Computed values

According to r²SCAN, tetragonal ErCoAgB2 (#119) has a net spin moment of 0.81 μB per atom. At the HSEsol level, trigonal Sn2GeSe6 (#162) shows a computed energy gap of 0.72 eV. At the PET-OMAD-S (machine-learned potential) level, TeSe2 (P43212) (+2% biaxial strain in the (110) plane) shows a strain energy per atom of 4.515 meV per atom and a mean in-plane stress σ_∥ (positive = tensile) of 1.193 GPa. According to SCAN, trigonal Fe2SeTe (#164) (remark: doubtful: it includes the strain energy of another functional's geometry) has a formation energy per atom of -0.03 eV atom⁻¹. According to PBE+U, orthorhombic Ba2YNi3O7 (#47) has a mean atomic volume of 13.6 Å³ per atom. At the PET-OMAD-S (machine-learned potential) level, monoclinic Al4PAsSb2 (#8) shows a minimum optical phonon frequency ω_min at the Γ point (imaginary modes negative) of 52.33 1/cm. Measurements on ZnO (P63mc) find a volume of 11.80 Å³/atom (diffraction). According to GGA-PBE, zinc blende ZnO (remark: doubtful) has a mean atomic volume of 12.4 Å³ per atom. According to GGA-PBEsol, trigonal GaAl2As3 (#156) ((0001) in-plane biaxial strain of +0.5%) has a strain energy per atom of 0.559 meV per atom and a mean in-plane stress σ_∥ (positive = tensile) of 0.783 GPa. At the GGA-PBE level, a sheet of ZrTe5 (+1.5% biaxial strain in its plane) shows a workfunction of 4.67 eV. According to revPBE, SiSn (P3m1) has a computed energy gap of 0.00 eV. According to SevenNet-l3i5+D3(BJ) (machine-learned potential), monoclinic TiPtS2Se2 (#6) has a B_0 of 56 GPa. As measured, CaSnO3 (Pm-3m) at ambient pressure has a volume of 10.97 Å³/atom (diffraction). According to PW91, cubic CaSnO3 (under an applied pressure of 10 GPa) has a mean atomic volume of 12.5 Å³ per atom. At the GGA-PBE level, rhombohedral Ru4GeSi3 (#146) (+1.5% strain along [0001], no Poisson relaxation) shows a strain energy per atom of 3.233 meV per atom and a uniaxial stress (tension positive) of 5.145 GPa. According to GW (G0W0@PBE), rhombohedral Ru4Ge3Si (#146) (remark: doubtful: the step to a band edge, which was taken from another method's bands, may not hold here) has a computed energy gap of 0.26 eV. According to GGA-PBE, an atomically thin sheet of W2Se3Te (uniaxial strain ε_yy = +2.25%, y in-plane and ⊥ shortest lattice vector) (remark: doubtful: the k-points may have missed a band edge, or a crossing of bands) has a harmonic average of the effective mass of holes over crystal directions of 0.441 m0. At the GFN1-xTB (tight binding) level, monoclinic GeSi2N4 (#6) (+1.5% strain along [010], no Poisson relaxation) shows a strain energy per atom of 2.752 meV per atom and a uniaxial stress (tension positive) of 4.980 GPa.